DFT results

With rev-vdW-DF2, we obtain for MoOF4 (P21/c) (remark: not checked against measurements; has imaginary modes) a formation energy (from solid Mo and O₂ gas and F₂ gas) of -2.52 eV/atom.
Calculations on γ-ZnCl<sub>2</sub> with r2SCAN+rVV10//rev-vdW-DF2 (remark: not checked against measurements; has imaginary modes) yield a formation energy of -1.43 eV/atom. In experiments on ZnCl2 (phase not stated), the formation enthalpy is -415.7 kJ/mol (298 K).
With r2SCAN+rVV10//rev-vdW-DF2, we obtain for Pt<sub>2</sub>Si<sub>3</sub> (P6<sub>3</sub>/mmc) (remark: has imaginary modes) a formation energy of -0.52 eV/atom.
With RPBE//rev-vdW-DF2, we obtain for alpha-WC (remark: not checked against measurements) a formation energy of -0.12 eV/atom. Experimentally, it has a formation enthalpy of -40.2 kJ/mol (298 K).
Calculations on fluorite-type CoSi2 (Fm-3m) with RPBE//rev-vdW-DF2 yield a formation energy of -0.42 eV/atom. In experiments on CoSi2 (Fm-3m), the formation enthalpy is -24.6 kcal/mol (298 K).
With rev-vdW-DF2, we obtain for rhombohedral MoB<sub>2</sub> (remark: not checked against measurements) a formation energy of -0.45 eV/atom. Experiment gives MoB2 (hexagonal, P6/mmm) a formation enthalpy of -96.2 kJ/mol, or -0.332 eV/atom (298 K).
With r2SCAN+rVV10//rev-vdW-DF2, we obtain for beta-Ta<sub>2</sub>N (remark: not checked against measurements) a formation energy of -1.08 eV/atom. As measured, it has a formation enthalpy of -270.7 kJ/mol (298.15 K, combustion bomb calorimetry).
Calculations on Pd8Al21 (I41/a) with rev-vdW-DF2 (remark: counts from a falsely ferromagnetic state of an element) yield a formation energy of -0.56 eV/atom.
With r2SCAN, we obtain for HfB<sub>2</sub> (P6/mmm) a formation energy of -1.07 eV/atom. In experiments on it, the formation enthalpy is -80 kcal/mol (298 K).
With r2SCAN+rVV10//rev-vdW-DF2, we obtain for Zr<sub>4</sub>Al<sub>3</sub> (P6/mmm) a formation energy of -0.53 eV/atom.
Calculations on γ-MoC with RPBE//rev-vdW-DF2 (remark: not checked against measurements) yield a formation energy of -0.10 eV/atom. In experiments on it, the formation enthalpy is -8.4 kJ/mol, or -0.0435 eV/atom (simple hexagonal, 298 K).
Calculations on NiAl (Pm-3m) with PBEsol on rescaled r2SCAN geometries yield a formation energy of -0.68 eV/atom. When it is measured, the formation enthalpy is -120 kJ/mol (B2).